{"formula": "Re2CrMn3", "sg": "R-3m, #166", "xc": "r²SCAN", "incompressibility [GPa]": 347}
{"formula": "Mg5ZnS4Te2", "sg": "P3m1, #156", "xc": "LDA", "calculated band gap [eV]": 0.54}
{"formula": "In2Al5P6As", "sg": "R3m, #160", "xc": "WC", "calculated smallest direct gap [eV]": 1.906}
{"formula": "Ag3AsO4", "sg": "P-43n", "xc": "r2SCAN-L", "average DOS within approximately ±0.4 eV of the Fermi level [states/eV per atom]": 0.284}
{"formula": "FeRh2Ge", "sg": "Fm-3m, #225", "case": "on the lattice of FeCo2Ge", "xc": "GGA-PBEsol", "average nearest-neighbor distance ⟨dNN⟩ [Å]": 2.453, "mean distance between the rhodium site and the 8 closest atoms [Å]": 2.453}
{"formula": "pyrite-type SiN2", "xc": "HSE", "remark": "doubtful", "reciprocal of the direction-averaged inverse hole effective mass [m_0]": 0.669}
{"formula": "HfPd2In", "sg": "P4/mmm, #123", "xc": "r²SCAN", "mass density [g/cc]": 11.60, "average nearest-neighbor distance ⟨dNN⟩ [Å]": 2.831, "cell length a [Å]": 3.367, "c lattice constant [Å]": 6.391, "mean distance between the hafnium site and the 14 closest atoms [Å]": 3.014}
{"formula": "W5Ag3", "sg": "Cmm2, #35", "xc": "GGA-PBEsol", "mean atomic volume [A^3/atom]": 16.0}
{"formula": "TaVNi4", "sg": "Pmmn, #59", "xc": "PBEsol+DMFT", "maximum long-time d-shell magnetic moment in the paramagnetic phase [μ_B]": 0.289, "maximum instantaneous local moment of a d shell [μ_B]": 1.898, "ratio of the quasiparticle effective mass to the band mass": 1.309}
{"formula": "GaBiS", "sg": "C2/m, #12", "case": "+1% biaxial strain in the (100) plane", "xc": "rev-vdW-DF2", "remark": "doubtful: the gap is so narrow that the bands may be crossed or inverted", "calculated band gap [eV]": 0.04}
{"formula": "CrPO4", "sg": "Cmcm, #63", "case": "at 15 GPa", "xc": "r²SCAN", "remark": "doubtful: two programs disagree under PBEsol", "highest spin magnetic moment among all atomic sites [μ_B]": 2.841, "experiment": "CrPO4 (Cmcm): ordered moment = 2.55 μB (for Cr, give or take 0.1, at 5 K, by neutron diffraction, on a powder)"}
{"formula": "PtCuF4", "sg": "Immm", "case": "+1.5% uniaxial strain along [100]", "xc": "HSE", "remark": "doubtful: the k-mesh, or the interpolation on it, may be too coarse", "highest spin magnetic moment among all atomic sites [μ_B]": 0.722}
{"formula": "Ag2Cr2TiSe6", "sg": "P-31m", "xc": "rMS-RPBEl", "total magnetic moment per atom [Bohr magnetons per atom]": 0.54}
{"formula": "BeZnSeTe", "sg": "R3m, #160", "xc": "GGA-PBEsol", "enthalpy of formation [eV atom⁻¹]": -0.53}
{"formula": "Rh2VAl", "sg": "Fm-3m, #225", "xc": "LDA", "total magnetic moment per atom [Bohr magnetons per atom]": 0.30}
{"formula": "Re3Si", "sg": "Fm-3m, #225", "xc": "GGA-PBEsol", "mass density [g/cc]": 17.47, "average nearest-neighbor distance ⟨dNN⟩ [Å]": 2.626, "cell length a [Å]": 6.064, "mean distance between the rhenium site and the 8 closest atoms [Å]": 2.626}